| Compound | Symmetry | Case | Theory | Remark | Calculated bandgap energy [eV] | measured |
|---|---|---|---|---|---|---|
| SnCdO₂ | P4mm, #99 | - | vdW-DF-cx | - | 0.00 | - |
| wurtzite ZnO | P63mc | +3% uniaxial strain along [0001], other dimensions held | GW (G₀W₀@PBE) | - | 1.87 | unstrained ZnO (P63mc): band gap = 3.24 eV (powder, diffuse reflectance) |
| ZrPCl | P3m1, #156 | +2.4% (0001) biaxial strain | GW (G₀W₀@PBE) | - | 2.54 | - |
| hexagonal sodium carbonate | - | +1.5% (0001) biaxial strain | r²SCAN | - | 3.82 | - |
| SrCaZr₂O₆ | P4/mmm, #123 | - | PBEsol | - | 3.25 | - |
| titanium orthosilicate (TiSiO₄) | Cmmm, #65 | +1.6% axial strain in the [100] direction | GW (G₀W₀@PBE) | - | 2.71 | - |
| ScPb₂TaO₆ | Pmm2, #25 | - | HSE06 | - | 3.52 | - |
| NbTiS4 | P-3m1 | - | PBE+D3(BJ) | - | 0.00 | - |
| Zr2TiGeO8 | Cm | - | PBEsol | - | 2.96 | - |
| SnO2 | P42/nmc | - | HSE06 | - | 2.10 | SnO2 (tetragonal): band gap = 3.6 eV (bulk value) |
| BaSrHfNbO₆ | F4̄3m, #216 | - | PBEsol | - | 0.00 | - |
| GeSi2 | P3m1 | - | GW (G₀W₀@PBE) | - | 0.99 | - |
| LaPd₂As₂ | I4/mmm, #139 | at the lattice parameters of SrPd₂As₂ | r²SCAN | - | 0.00 | unstrained LaPd2As2 (ThCr2Si2 type, collapsed tetragonal, I4/mmm): band gap = 0 eV (a metal, no gap) |
| Cd₂BiTaO₆ | R3̄, #148 | -3% (0001) biaxial strain | LAK | - | 2.71 | - |
| WZr₂SnTe₈ | Pm, #6 | P = 4 GPa | r2SCAN+rVV10 | - | 0.00 | - |
| Zn₂In₂S₅ | P3̄m1, #164 | - | vdW-DF-C09 | doubtful: the gap is so narrow that the bands may be crossed or inverted | 0.07 | Zn2In2S5 (hexagonal): optical gap = 2.5 eV (300 K, fundamental absorption edge) |
| Al5P3As2 | R3m | - | PBE | - | 1.32 | - |
| MgZnSe2 | P3m1 | +2.25% uniaxial strain along [0001] | HSE06@PBE | - | 2.58 | - |
| NbWV₂O₈ | P2/m, #10 | -1.5% axial strain in the [100] direction | PBE | - | 0.00 | - |
| germanium selenide (GeSe) | - | 2D slab | PBEsol | - | 2.19 | - |
| rock-salt sodium bromide | Fm3̄m, #225 | - | LDA | - | 3.84 | optical gap = 6.7 eV (lowest absorption peak) |
| Hf3O | R-3c | - | PBEsol | - | 0.00 | - |
| zircon-type BVO | - | P = 3 GPa | PBEsol | - | 2.38 | - |
| Ge3N4 | P31c | +4.5% biaxial strain in the (0001) plane | mBJ | - | 2.59 | - |